1. monoclinic molybdenum tetraphosphide (MoP4) (C2/m): DFT-r2SCAN formation energy from the elements -0.3 eV per atom
2. Mo2H (C2/m): DFT-PBEsol average volume per atom 11 Å3/atom
3. CdZn4O5 (C2/m): DFT-PBEsol lowest zone-center optical phonon frequency (negative if imaginary) 87.36 cm⁻¹
4. TiZn (P4/nmm), on the lattice of TiAg: DFT-PBEsol (remark: doubtful) mean Fermi velocity ⟨v_F⟩ 2.792 10⁵ m/s
5. Ba2MgAl2O6 (R-3m): r²SCAN+D4 static k value 15
6. orthorhombic In2B3P5 (Imm2): PET-OMAD-S (machine-learned potential) bulk modulus K 105 GPa
7. trigonal calcium nitride hydride (Ca2NH) (P-3m1): SCAN+rVV10 formation energy from the elements -0.9 eV per atom
8. tetragonal Hg4ZnS5 (I-4m2), at the lattice parameters of Cd4ZnS5: DFT-PBEsol (remark: without LO-TO splitting) top zone-centre optical mode 292 cm⁻¹
9. rhombohedral CuPtF6 (R-3): r²SCAN+rVV10 average volume per atom 12 Å3/atom [measured: CuPtF6 (P-1): volume 12.28 Å³/atom (diffraction)]
10. monoclinic Mg2CuInSe4 (Cm): DFT-r2SCAN average volume per atom 25 Å3/atom
11. hexagonal HfZrB4 (P6/mmm): DFT-PBEsol (remark: doubtful: two programs disagree under PBEsol) ρ_c (phonon-limited, 300 K) 5.990 micro-ohm cm
12. t-selenium, under uniaxial strain of +2% in the [0001] direction: r²SCANh theoretical E_gap 1.3 eV [measured: unstrained Se (hexagonal selenium, P3121): band gap 1.8 eV (quoted experimental value)]
13. hexagonal W3VC4 (P-6m2): PET-OMat-S (machine-learned potential) average volume per atom 10 Å3/atom
14. orthorhombic MoZnB4 (Immm): PET-OMat-S (machine-learned potential) average volume per atom 9 Å3/atom
15. monoclinic Sc3BiSe4Te2 (Cm): vdW-DF2 average volume per atom 30 Å3/atom
16. tetragonal dihafnium silicide (Hf2Si) (I4/mcm), -1.2% (001) biaxial strain: HSEsol (remark: without LO-TO splitting) top zone-centre optical mode 367 cm⁻¹
17. Ti3InN (Pm-3m), +1.5% uniaxial strain along [001]: DFT-HSE06 E_strain -8.977 meV atom⁻¹, σ (uniaxial, tension positive) -3.731 GPa
18. InAl2N3 (P3m1), +1.5% biaxial strain in the (10-10) plane: DFT-PBEsol average volume per atom 12 Å3/atom
19. tetragonal ZrMoZn6 (P4/mmm): HISS average volume per atom 16 Å3/atom
20. delafossite copper aluminum oxide (R-3m): PET-OMat-S (machine-learned potential) average volume per atom 10 Å3/atom [measured: volume 10.04 Å³/atom (diffraction)]
21. ScNbO4 (I41/a): DFT (LDA) (remark: doubtful: it includes the strain energy of another functional's geometry) formation energy from the elements -3.5 eV per atom
22. cubic LaC (I-43m): DFT-r2SCAN formation energy from the elements 0.5 eV per atom
23. HfTi2Re (Immm): MS0 DOS within ~0.2 eV of E_F 0.923 states/eV per atom, mean Fermi velocity ⟨v_F⟩ 2.962 10⁵ m/s
24. trigonal Hf2SnS3Se3 (P3m1): r²SCAN+rVV10 (remark: without LO-TO splitting) top zone-centre optical mode 349 cm⁻¹